Simulation summary

Calculations on NbIrPb (F-43m) with r2SCAN+SOC yield a hole mass (harmonic mean over directions) of 0.351 m_e. With PET-OMAD-S (machine-learned potential), we obtain for tetragonal ZnAl2SnN4 (I-4, tetragonal) (remark: without LO-TO splitting) a highest zone-center phonon of 698 cm⁻¹. Calculations on orthorhombic MgZr3Pt2AgAl2 (Amm2, orthorhombic) with HSE06 yield a computed band gap of 0.0 eV. With PBEsol, we obtain for cubic SrPbAlNbO6 (F-43m, cubic) (remark: doubtful) a hole mass (harmonic mean over directions) of 0.936 m_e. Calculations on trigonal Si6GeC5 (P31m, trigonal) (shear strain of +1.5% between the [1-100] and [0001] directions) with PBEsol yield an energy relative to the unstrained cell of 0.945 meV/atom and a shear stress of 1.722 GPa. With r2SCAN, we obtain for rhombohedral perovskite potassium niobium oxide (ε_[1-100] = -1.5%, uniaxial) a lattice constant c of 7.002 Å, a density of 4.615 g/cm³, a mean distance to the nearest neighbour of 2.063 Å, a shortest distance from Nb to its first shell of neighbours of 1.873 Å, a longest distance from Nb to its first shell of neighbours of 2.184 Å and a mean transverse strain of 0.545 %. In the lab, unstrained KNbO3 (Amm2) shows a density of 4.64 g/cm³ (298 K). With r2SCAN+rVV10, we obtain for rhombohedral Sn2Ge3S2Se3 (R3m, rhombohedral) (under 2 GPa) a volume of 22 Å³ per atom. Calculations on tetragonal Cd2HgZnSe4 (P-4m2, tetragonal) with PET-MAD-S 1.6 (machine-learned potential) yield a formation energy of -0.7 eV per atom. With LDA, we obtain for B4 zinc(II) oxide a volume of 11 Å³ per atom. In the lab, ZnO (P63mc) shows a volume of 11.90 Å³/atom (293 K, diffraction). Calculations on rhombohedral ScZn2SbS6 (R3, rhombohedral) with MACE-MPA-0 (machine-learned potential) yield an elastic constant C44 of 12.99 GPa, a highest zone-centre vibration of the computed cell of 297.3 cm⁻¹, a Poisson's ratio (Hill average) of 0.391, a longitudinal speed of sound in a polycrystal of 4.927 km/s, a transverse speed of sound in a polycrystal of 2.082 km/s and an elastic Debye temperature of 256.9 K. Calculations on monoclinic Ba2SrCaO4 (P2/m, monoclinic) (shear strain of +5.4% between the [100] and [010] directions) with HSE06 yield a computed band gap of 3.6 eV. With LDA, we obtain for rhombohedral Sc2Fe3Ir (R-3m, rhombohedral) a density of states within about 0.2 eV of the Fermi level of 0.970 states/eV per atom, a spin polarisation near the Fermi level of -7.96 % and a largest spin moment on one atom of 1.649 μB.